At the vdW-DF-cx level, B19 NbPt (remark: doubtful: it includes the strain energy of another functional's geometry) shows an E_f of -0.67 eV/atom. According to DFT-LDA, oP10-CrB4 (remark: doubtful: it includes the strain energy of another functional's geometry) has an E_f of -0.34 eV/atom. According to rev-vdW-DF2, Ca2LiCdGa6 (P-4m2) (1 + 1 superlattice) (remark: doubtful: it includes the strain energy of another functional's geometry) has an E_f of -0.38 eV/atom. According to r2SCAN meta-GGA, KInAs (C2/m) has an E_f of -0.58 eV/atom. Experiment gives Cu3AsSe4 (I-42m) a formation enthalpy of -150 kJ/mol, or -0.19 eV per atom (at 298 K, by electromotive force measurements). According to DFT (PBEsol), Cu3AsSe4 (P-43m) has an E_f of -0.12 eV/atom. At the r2SCAN meta-GGA level, ZrTaSiGe3 (Pmm2) (superlattice, 2/2 stacking) shows an E_f of -0.24 eV/atom. At the SevenNet-0 (machine-learned potential) level, CrRh5 (P4/mmm) shows an E_f of -0.01 eV/atom. At the DFT-LDA level, Nb2Cd3Ir3 (R-3m) (superlattice, 1/1 stacking) shows an E_f of 0.06 eV/atom. At the DFT (PBEsol) level, Zr2CuRh (Cmmm) (2 + 2 superlattice) shows an E_f of -0.46 eV/atom. According to PET-MAD-S 1.6 (machine-learned potential), Zr2Al (Cmcm) has an E_f of -0.31 eV/atom. At the rev-vdW-DF2 level, Cu3Ru3Ir2 (P-6m2) (1 + 1 superlattice) (remark: doubtful: it includes the strain energy of another functional's geometry) shows an E_f of 0.22 eV/atom. According to r2SCAN meta-GGA, MoFePt2 (P4/mmm) has an E_f of -0.33 eV/atom. At the MS0 level, ScAlSb2 (P63mc) (remark: doubtful: it includes the strain energy of another functional's geometry) shows an E_f of -0.38 eV/atom. At the PET-OMat-S (machine-learned potential) level, Mn4Fe2AlGa (Pmmm) (superlattice, 1/1 stacking) shows an E_f of -0.11 eV/atom. Experiment gives TiRu (Pm-3m) a formation enthalpy of -154 kJ/mol, or -0.798 eV per atom (by calorimetry). According to r2SCAN meta-GGA, TiRu (P4/nmm) has an E_f of -0.34 eV/atom. As measured, La2S3 (phase not stated) has a formation enthalpy of -1180 kJ/mol (298 K, solution calorimetry). At the DFT (PBEsol) level, La2S3 (P21/m) shows an E_f of -2.17 eV/atom.